MgNi5P2 (Immm) was studied in PET-OMat-S (machine-learned potential), where its V/N equals 12.4 A^3/atom.

ThAu2Si2 (I4/mmm) was studied in PET-OMat-S (machine-learned potential), where its V/N equals 19.3 A^3/atom.

Within DFT (PBEsol), Si5Ge2CSn2 (Cm) is found to have a V/N of 20.5 A^3/atom.

When YAg (Pm-3m) is measured, the volume is 23.52 Å³/atom (diffraction). YAg (R-3m) was studied in DFT (PBEsol), where its V/N equals 22.9 A^3/atom.